Crystal, Space group, Case, Method, Result, expt.
Mg3Zn2CdTe6, P31m, -, PET-OMat-S (machine-learned potential), volume 33.1 Å³/atom, -
trigonal InAl2P3, P3m1, "(11-20) surface, 8.0 Å slab", LDA, electron affinity 4.40 eV, -
CsGeBr2Cl, Cm, "(010) surface, 8.0 Å film", HSE06@PBE, calculated smallest direct gap 3.976 eV, -
trigonal In3P2Sb, P3m1, "neutral P-on-In antisite defect (next to 4 P), relative to the pure elements, supercell of 24 atoms", PBE+D3(BJ), formation energy 2.02 eV, -
C54 titanium digermanide, Fddd, "(100) surface, 5.1 Å slab", PET-MAD-S 1.6 (machine-learned potential), surface energy 1.10 J/m2, -
hexagonal IrAl3, P63/mmc, "substitutional Zn on the Al site (3-fold site), 4.17% Zn substitution", PBE, density of states within about 0.4 eV of the Fermi level 0.204 states/eV per atom, -
Sn, Fm-3m, "(110) surface, 3.4 Å film", r2SCAN, work function 4.17 eV, "Sn (phase not stated): work function = 4.42 eV (polycrystal, less well substantiated, contact potential difference)"
Hf3Zr2N5, R-3m, -, revPBE, density of states within about 0.4 eV of the Fermi level 0.320 states/eV per atom, -
tetragonal cupric oxide, P42/mmc, "(101) surface, 5.1 Å slab", PBE, density of states within about 0.2 eV of the Fermi level 0.723 states/eV per atom, -
tetragonal zinc oxide, P42/mnm, -, HSE06@PBE, calculated band gap 2.48 eV, "ZnO (hexagonal, P63mc): band gap = 3.3 eV"
tetragonal VIr3, I4/mmm, "neutral Ir vacancy (site 1 of 2), supercell of 32 atoms, under iridium-rich conditions", r2SCAN, formation energy 3.05 eV, -
orthorhombic Ca2ZnSn, Amm2, "(010) surface, 8.7 Å slab", PBE, mean distance to the nearest neighbour 2.932 Å; distance between the film's outermost nuclei 6.559 Å; shortest distance between two atoms 2.644 Å, -
hexagonal PbMg2S3O12, P63/m, "neutral Mg vacancy, supercell size: 36 atoms", PBE, mean outward shift of the defect site's first shell of neighbours 0.485 Å; largest shift of a host atom 0.930 Å, -
zinc-blende GaAs, F-43m, -, PBE0@PBE, calculated band gap 1.53 eV, band gap = 1.43 eV (bulk)
orthorhombic GaAlBiAs, I212121, -, PBE, calculated band gap 0.00 eV, -
C16 Zr2Ni, I4/mcm, -, PET-OMAD-S (machine-learned potential), volume 17.7 Å³/atom, volume = 18.47 Å³/atom (diffraction)